DFT (r2SCAN) run on CaSc2O4 (calcium scandate) in Cmcm, no. 63 finished: volume = 11.8 Å³/atom; vs experimental value: CaSc2O4 (Pnma): volume 11.80 Å³/atom (diffraction)